crystal & space group & case & theory & remark & result & observed \\
\hline
Ag3AuIn8 & Pm-3m & - & r2SCAN & - & density 8.294 g/cm³; mean distance to the nearest neighbour 2.857 Å; lattice constant a 6.605 Å; mean distance from Au to its 8 nearest neighbours 2.855 Å; mean distance from Ag to its 8 nearest neighbours 2.862 Å & - \\
WRu2Ir & Ama2 & - & r2SCAN & - & energy of formation -0.2 eV/atom & - \\
O1-NiO2 & P-3m1 & - & LDA & doubtful: it relaxed to a cell whose proportions differ from the given one's by over 8% & lowest optical phonon at the zone centre (negative if imaginary) 519.3 cm⁻¹ & - \\
ordered Mg0.5Cd0.25Zn0.25Te & Amm2 & - & HSE06 & - & calculated band gap 2.3 eV & - \\
InTaO4 & P21/c & - & r2SCAN+D3(BJ)-ATM & doubtful: it includes the strain energy of another functional's geometry & energy of formation -2.6 eV/atom & - \\
Pt2CoNiCu2Al4 & Cm & - & HSE06 & - & volume 14 Å³/atom & - \\
Pt2Si3 & P63/mmc & - & HSE06 & - & volume 16 Å³/atom & - \\
VSi3C4 & Cm & - & HSE06 & doubtful & calculated band gap 0.7 eV & - \\
xenotime YPO4 & - & - & evGW@r2SCAN & - & calculated band gap 9.5 eV & optical gap 8.55 eV (powder, 7 K, exciton peak in VUV luminescence excitation spectrum) \\
CuSnBi & P63mc & at 1 gigapascals & PET-MAD-S 1.6 (machine-learned potential) & - & lowest optical phonon at the zone centre (negative if imaginary) 35.37 cm⁻¹ & - \\
MnAu2Ga & Fm-3m & lattice fixed to that of MnCu2Ga & LDA & - & net moment 0.8 μB/atom & - \\
Ca3Hg2P4 & C2/m & lattice fixed to that of Ca3Zn2P4 & r2SCAN+D3(BJ)-ATM & - & calculated band gap 0.0 eV & - \\